Simulation summary

ordered In₀.₅Ga₀.₅N [Cm] / PBE (remark: doubtful: it includes the strain energy of another functional's geometry) / enthalpy of formation -0.11 eV atom⁻¹
V₄Fe₄Bi₃As [P4̄3m] / r²SCAN / enthalpy of formation 0.20 eV atom⁻¹
KNbO3 [Pm-3m] / r²SCAN / enthalpy of formation -2.82 eV atom⁻¹; vs measured: KNbO3 (orthorhombic perovskite, Amm2): formation enthalpy = -1336 kJ/mol (powder, 298 K, oxide melt solution calorimetry with thermochemical cycle)
ordered GeSe₀.₇₅S₀.₂₅ [R3m] / LDA (remark: doubtful: it includes the strain energy of another functional's geometry) / enthalpy of formation -0.25 eV atom⁻¹